Simulation summary

Crystal, Space group, System, Method, Remark, Result, experiment
Zr2TiS3Se3, R3, "sheet, 1 layer", DFT (LDA), doubtful, VBM depth below vacuum 5.83 eV, -
orthorhombic TaWMo2P4, Amm2, "neutral P vacancy (next to 3 Mo, 2 Ta and 1 W), supercell size: 24 atoms, reference: pure elements", DFT (r2SCAN), doubtful: it includes the strain energy of another functional's geometry, defect formation energy 3.22 eV, -
half-Heusler ScNiSb, -, "Co-for-Ni substitution, on 1 of 16 sublattice sites", DFT-PBEsol, -, calculated largest gap near EF 0.287 eV; calculated gap between the highest occupied and lowest unoccupied levels 0.000 eV, undoped ScNiSb (F-43m): band gap = 0.38 eV (Arrhenius fit of resistivity)
SnGe2Si9, Cm, -, PET-OMAD-S (machine-learned potential), -, formation energy 0.04 eV atom⁻¹, -
tetragonal Cu3Al, P4/mmm, "neutral Cu on the Al site, cell size N_atoms = 32", PBE+D3(BJ), -, electronic density of states near the Fermi level (within about 0.4 eV) 0.293 states/eV per atom, -
orthorhombic SnHfO4, Cmmm, "Sb-for-Hf substitution, on 1 of 4 sublattice sites", rev-vdW-DF2, -, calculated largest gap near EF 1.423 eV; calculated gap between the highest occupied and lowest unoccupied levels 0.000 eV, -
(0 1 0)-oriented monoclinic KLaAl8 surface, C2/m, thickness t = 4.4 Å, DFT-PBE, doubtful, electronic density of states near the Fermi level (within about 0.2 eV) 0.688 states/eV per atom, -
(0 0 1)-oriented cubic HfSn surface, P213, thickness t = 11.2 Å, DFT-PBEsol, -, work function Φ 3.92 eV, -